DFT results

Formula & Space group & System & expt. & Theory & Remark & Result \\
\hline
Al$_2$Fe$_3$Si$_3$ & P$\bar{1}$ & vacancy on the Al sublattice, site 2i at 0.41 0.67 0.05 & - & r²SCAN with HSE06 band edges & - & transition level above valence band (0/-1) 0.01 eV; transition level below conduction band (0/-1) 0.99 eV; transition level above valence band (-1/-2) 0.02 eV; transition level below conduction band (-1/-2) 0.98 eV; transition level above valence band (-2/-3) 0.04 eV; transition level below conduction band (-2/-3) 0.96 eV \\
CuYCaTeSe$_2$ & Cmcm & Cr atom occupying a Cu lattice site, in the growth that favours it most & - & r²SCAN+rVV10 with HSE06 band edges & further charges may be stable & formation energy with Fermi level at valence band top (charge +2) 1.12 eV; formation energy with Fermi level at valence band top (charge +1) 1.07 eV; formation energy with Fermi level at valence band top (charge 0) 1.40 eV \\
WY$_2$O$_6$ & P2$_1$2$_1$2$_1$ & (010)-oriented surface, Y termination above O & - & r²SCAN & - & outer atoms move out from slab middle (Y) -1.35 Å \\
Bi$_2$BaB$_4$O$_{10}$ & P2$_1$/c & vanadium atom occupying a Bi lattice site, site 4e at 0.27 0.65 0.63 & - & HSE06 & - & transition level above valence band (+2/+1) 1.57 eV; transition level below conduction band (+2/+1) 3.13 eV; transition level above valence band (+1/0) 1.69 eV; transition level below conduction band (+1/0) 3.01 eV; transition level above valence band (0/-1) 3.15 eV; transition level below conduction band (0/-1) 1.55 eV \\
Ga$_7$BN$_8$ & Cm & neutral vacancy on the Ga sublattice, site 4b at 0.34 0.24 0.17, Ga-rich & - & r²SCAN & - & unrelaxed formation energy 7.42 eV; change of net moment 1 μB \\
Nb$_7$BaO$_9$ & P4/mmm & O vacancy hopping, path: the easiest that leads in all three directions & - & r²SCAN on a learned potential's paths & - & migration barrier in all three directions 4.07 eV \\
Cu2HgO4 & I41/amd & (105) surface, ending in Cu (out of 3 Cu) over 2 O (out of HgO3) and Cu, from the bulk band edges & - & HSE06 & - & ionization potential 8.00 eV \\
Ga1.5Al0.5O3 & R-3c & random alloy & Ga1.5Al0.5O3 (alloy, monoclinic beta, C2/m): band gap 5.15 eV (film, XPS energy loss onset) & HSE06 & - & theoretical band gap 5.23 eV \\